Simulation summary

[a calculation of Ce³⁺'s light (PBEsol ΔSCF and a learned potential's force constants)] monoclinic Cs3Y2I9 (No. 15): width of each of the two Ce³⁺ emission bands at 300 K = 310 meV
[r2SCAN] HfTaC2 (P63/mmc): density = 13.58 g/cc, E_compound − E_competing phases = 81 meV per atom, cohesive energy = 8.24 eV atom⁻¹, total DOS at the Fermi energy = 0.53 per eV per atom [measured: Ta0.5Hf0.5C (alloy, rock salt, Fm-3m): density 13.6 g/cm³ (X-ray diffraction)]
[band alignment (HSE06, as a correction to r²SCAN+rVV10)] orthorhombic Ac4GaN5 (No. 36), (1 0 0) facet, against: water (remark: about 0.8 eV more on a face of like energy): VBM offset below the O₂/H₂O redox level at pH 7 (HSE06) = -2.58 eV, lower of the HSE06 driving forces for hydrogen and oxygen evolution at pH 7 = -2.58 eV
[DD-r²SCANH with spin-orbit coupling] cubic CdIn2S4 (cadmium indium sulfide) (No. 227): minimum direct energy gap less the fundamental gap with the dielectric-dependent hybrid DD-r²SCANH = 0.12 eV
[r2SCAN] tetragonal NdHgAsO (No. 129): modulus of elasticity in shear = 27 GPa, Young's modulus = 73 GPa
[r²SCAN+U+rVV10] BaCuO2 (Cmcm), (101) surface: surface formation energy = 0.80 J/m²
[r2SCAN] orthorhombic Pt2CuGa (No. 63), no spin: formation energy from the elements = -0.52 eV atom⁻¹
[r2SCAN] tetragonal Fe4Ge2B (No. 140): ⟨γ⟩_Wulff = 1.25 J/m², Wulff area fraction of the main facet family = 59 %, flatness of the minimum-surface-energy crystal shape = 1, elongation of the equilibrium crystal shape = 1.44, sphericity (Wulff construction) = 0.89, formation energy of a 5 nm nanoparticle = 0.070 eV atom⁻¹
[HSE06] trigonal MgTa2O6 (magnesium tantalate) (No. 162): calculated energy gap = 5.28 eV [measured: MgTa2O6 (P42/mnm): optical gap 4.28 eV (at an unstated temperature, from the absorption edge in transmission, on a single crystal)]
[r2SCAN] rhombohedral GdLuO3 (No. 148): mean atomic volume = 14.5 Å^3/atom
[r2SCAN] orthorhombic W3AlB3 (No. 63), neutral vacancy on the Al sublattice, Al-rich: defect formation energy = 0.60 eV
[r²SCAN+rVV10] rhombohedral Ca3GeTe4 (No. 160), neutral vacancy on the Te sublattice: vacancy-induced Δμ_tot = 0.00 μ_B
[r2SCAN] antiperovskite Ca3BiN: density = 4.89 g/cc, E_compound − E_competing phases = -124 meV per atom, cohesive energy = 3.88 eV atom⁻¹
[r²SCAN+U] Th2S3-type Ti2O3 (Pnma): bulk modulus K = 209 GPa [measured: bulk modulus 296 GPa (powder, synchrotron X-ray diffraction in a diamond anvil cell)]
[r2SCAN] cubic PdSnTe (No. 198), (1 0 0) facet: surface formation energy = 0.54 J/m²
[r²SCAN (on a learned potential's structures, which DFT didn't relax again where its forces were small, with any size correction from that potential's own relaxations)] coesite (silica) (No. 15), ion: Cu, by: interstitial, directions: 1: diffusion barrier of interstitial copper along the most favourable path = 0.29 eV
[HSE06+D3] orthorhombic PbF3 (No. 31): calculated min. direct gap = 3.15 eV, calculated band gap including spin-orbit coupling = 3.13 eV, density = 7.70 g/cc, E_compound − E_competing phases = 11 meV per atom
[the study of a defect (r²SCAN, against HSE06's band edges)] orthorhombic Cd4Se3S (No. 31), substitutional Br impurity at the Se site: formation energy of the defect with the Fermi level at mid-gap, under growth conditions that favour it = -0.35 eV
[r2SCAN] cubic UZrC2 (No. 227): modulus of elasticity in shear = 118 GPa, Young's modulus = 286 GPa
[HSE06] orthorhombic BaCaGeO4 (No. 62): calculated min. direct gap = 5.17 eV
[r²SCAN+rVV10] rhombohedral MgGaSbTe (No. 160): formation energy from the elements = -0.53 eV atom⁻¹
[r2SCAN] ZrNbRh6 (P63/mmc): formation energy from the elements = -0.65 eV atom⁻¹
[HSE06] orthorhombic CdIn2GeP4 (No. 31): calculated min. direct gap = 1.63 eV, calculated band gap including spin-orbit coupling = 1.61 eV, density = 4.64 g/cc, E_compound − E_competing phases = 5 meV per atom
[rev-vdW-DF2] GaS (R3m): mean atomic volume = 21.9 Å^3/atom [measured: GaS (P63/mmc): volume 21.57 Å³/atom (diffraction)]
[r2SCAN] cubic Rb3La2Ta3O12 (No. 230): self-trapping energy of the electron polaron = 0.25 eV, electron polaron level depth (E_CBM − ε_pol) = 1.70 eV, Ta-centered electron polaron level depth = 1.70 eV
[HSEsol] stannite Cu2ZnSiTe4 (No. 121): net magnetic moment μ = 0.00 μ_B/atom
[r²SCAN+rVV10] PbSn3O8 (P-3m1): formation energy from the elements = -1.49 eV atom⁻¹
[BEEF-vdW] hexagonal Er6Pd2Pt (No. 189): density = 10.46 g/cc, total DOS at the Fermi energy = 1.07 per eV per atom
[HSEsol] tetragonal Zn2AuGaTe4 (No. 121): formation energy from the elements = -0.43 eV atom⁻¹
[r2SCAN] orthorhombic HfTa2WPbB4 (No. 71): mean atomic volume = 13.4 Å^3/atom
[r2SCAN] rhombohedral TlZr2AsS2 (No. 166): mean atomic volume = 24.8 Å^3/atom
[r2SCAN] cubic pyrochlore yttrium pyrogermanate: splitting between the lowest and next conduction bands at the conduction band minimum = 1.54 eV, minimum splitting between the top two valence bands near the VBM = 0.00 eV, lowest hole effective mass in any crystal direction = 2.58 m_e, maximum eigenvalue of the hole effective-mass tensor = 2.58 m_e, energy separation between the VBM and the opposite-spin valence band edge = 0.00 eV, separation ΔE between the top valence band and the next lower band at the hole band edge = 0.17 eV